Calculated properties

| formula | symmetry | functional | Ce(III) luminescence Stokes shift (est.) [eV] | predicted full width at half maximum of each of the two Ce³⁺ emission sub-bands at 300 K [meV] |
|---|---|---|---|---|
| Cs$_2$BaCl$_4$ | I$\bar{4}$2d | an estimate of Ce³⁺'s light (r2SCAN+U ΔSCF and a learned potential's force constants) | 0.07 | 105 |
| Ca$_4$Al$_2$Si$_2$O$_{11}$ | C2 | an estimate of Ce³⁺'s light (r2SCAN+U ΔSCF and a learned potential's force constants) | 0.50 | 281 |
| Ca5Al6O14 | Cmc21 | an estimate of Ce³⁺'s light (r2SCAN+U ΔSCF and a learned potential's force constants) | 0.42 | 261 |
| Ca$_2$P$_2$Se$_6$ | P2$_1$/c | an estimate of Ce³⁺'s light (r2SCAN+U ΔSCF and a learned potential's force constants) | 0.34 | 225 |
| Gd2SCl4 | C2/c | an estimate of Ce³⁺'s light (r2SCAN+U ΔSCF and a learned potential's force constants) | 0.17 | 160 |
| LuP3O9 | Cc | an estimate of Ce³⁺'s light (r2SCAN+U ΔSCF and a learned potential's force constants) | 0.17 | 171 |
| NaYI4 | P2/c, #13 | an estimate of Ce³⁺'s light (r2SCAN+U ΔSCF and a learned potential's force constants) | 0.12 | 132 |
| Rb$_2$Ba$_3$I$_8$ | C2/m | an estimate of Ce³⁺'s light (PBEsol ΔSCF and a learned potential's force constants) | 0.23 | 183 |
| Y$_2$O$_2$(O$_2$) | C2/m | an estimate of Ce³⁺'s light (r2SCAN+U ΔSCF and a learned potential's force constants) | 0.42 | 299 |
| Sr$_2$Hf$_3$O$_8$ | C2/m | an estimate of Ce³⁺'s light (PBEsol ΔSCF and a learned potential's force constants) | 0.45 | 278 |
| Gd(OH)2Cl | P21/m | an estimate of Ce³⁺'s light (r2SCAN+U ΔSCF and a learned potential's force constants) | 0.82 | 360 |
| BaCaZnS$_3$ | Pnma | an estimate of Ce³⁺'s light (PBEsol ΔSCF and a learned potential's force constants) | 0.24 | 192 |